Calculated properties

Compound & Symmetry & System & Method & Remark & Result & expt. \\
\hline
Mo2 Pt2 S1 Se4 Te3 & Pm & - & rev-vdW-DF2 & - & N(E) within ~0.4 eV of EF 0.492 states/eV per atom & - \\
Ce1 O1 P1 Ru1 (100) & P4/nmm & 8.0 Å film & DFT (PBE) & - & surface energy 1.50 J m⁻² & - \\
iron rhodium (FeRh) & - & (110) surface slab, about 8 Å thick, with Mg for the outermost Fe & DFT (PBE) & - & N(E) within ~0.2 eV of EF 0.635 states/eV per atom; spin polarisation in the vicinity of the Fermi level -10.79 %; max. atomic spin moment ms 3.298 μB & - \\
HfZrS2TeSe & - & sheet & DFT (PBEsol) & doubtful: it includes the strain energy of another functional's geometry & enthalpy of mixing from the two-dimensional end members HfZrS2Se2 and HfZrS2Te2 of the same structure type 4.252 meV/atom & - \\
Pd1 Pt3 Si2 Sn2 Ti4 & Cmm2 & - & AM05 & - & conduction-band effective mass 0.78 m_e & - \\
orthorhombic germanium monosulfide & - & ultrathin sheet, 1 layer & DFT-LDA & doubtful: it relaxed to a cell whose proportions differ from the given one's by over 8% & ionization energy 4.62 eV & GeS (orthorhombic layered, Pnma): ionisation energy = 5.74 eV (XPS) \\
Al2 P1 Sb1 & R3m & neutral P monovacancy, 28-atom cell & DFT (PBE) & doubtful & net spin magnetic moment per cell 0.220 μB; max. atomic spin moment ms 0.011 μB & - \\
O3 Rb1 W1 & Pm-3m & - & r2SCAN meta-GGA & - & N(E) within ~0.4 eV of EF 0.206 states/eV per atom & - \\
PbSn4Se5 & I4/mmm & (110) surface, 12.0 Å film & DFT (PBEsol) & - & E_vac − E_CBM 3.70 eV & - \\
N3 Nb1 Ti2 & Immm & - & DFT (PBE) & doubtful: it includes the strain energy of another functional's geometry & formation energy per atom -1.53 eV atom⁻¹ & - \\
C1 Ge1 O8 Si2 & P3 & - & DFT (PBE) & - & D_calc 2.642 g cm⁻³; average nearest-neighbor distance ⟨dNN⟩ 1.532 Å; cell length a 4.811 Å; c-axis length 8.429 Å; mean separation ⟨d⟩ between carbon and its 4 closest neighbors 1.399 Å & - \\
O4 Pb1 Si1 & Pmn21 & - & MACE-MPA-0+D3(BJ) (machine-learned potential) & - & cell volume per atom 10.9 Å^3/atom & - \\
GaVC2 & P63mc & (11-20) surface, 8.2 Å film & DFT (PBEsol) & - & computed bandgap 0.39 eV & - \\
TaNbSeSTe2 & P3m1 & - & rev-vdW-DF2 & - & N(E) within ~0.4 eV of EF 0.766 states/eV per atom & - \\
L10 PdPt & P4/mmm & neutral Pt monovacancy, 32-atom cell, Pd-rich & r2SCAN meta-GGA & doubtful: it includes the strain energy of another functional's geometry & defect formation energy 1.40 eV & - \\
Ag7 Ca2 (001) & Cmcm & 21.4 Å film & DFT (PBE) & - & average nearest-neighbor distance ⟨dNN⟩ 2.909 Å; distance between the top and bottom atomic planes of the slab 19.10 Å; closest atom–atom distance 2.760 Å & - \\
S3 Te1 W2 & P3m1 & neutral S monovacancy (site 3 of 3), 24-atom cell, from the pure elements & DFT (PBE) & doubtful: it includes the strain energy of another functional's geometry & defect formation energy 3.36 eV & - \\
Hf3 Sc1 (10-10) & P63/mmc & 11.1 Å film & rVV10 & - & N(E) within ~0.2 eV of EF 1.175 states/eV per atom & - \\
Co1 Ge3 Pd2 Ti3 (010) & Amm2 & 17.2 Å film & DFT (PBE) & - & work function 3.89 eV & - \\
silicon (Si) & R-3m & under +1% of biaxial strain in the (111) plane & HSE06@PBE & doubtful: the k-points may have missed a band edge, or a crossing of bands & computed max. energy gap near EF 1.159 eV; computed highest occupied to lowest unoccupied eigenvalue gap 1.159 eV & unstrained Si (cubic, Fd-3m): band gap = 1.12 eV (298 K) \\
HfSiC2 & P3m1 & Sb substituting for Si (site 2 of 2), 1 in 8 & HSE06 hybrid DFT & - & computed max. energy gap near EF 1.286 eV; computed highest occupied to lowest unoccupied eigenvalue gap 0.000 eV; net spin magnetic moment per cell 1 μB; max. atomic spin moment ms 0.107 μB & - \\
Al2 As1 Ga2 P3 & R3m & - & r2SCAN meta-GGA & - & computed max. energy gap near EF 1.716 eV; computed highest occupied to lowest unoccupied eigenvalue gap 1.716 eV & - \\
Bi2SSe2 & R-3m & sheet, 2 layers & PBE+D3(BJ) & - & computed lowest direct bandgap 0.545 eV & - \\
tungsten digermanide (WGe2) & I4/mmm & neutral interstitial H atom, 48-atom cell, W-rich & PET-MAD-S 1.6 (machine-learned potential) & - & defect formation energy 1.16 eV & - \\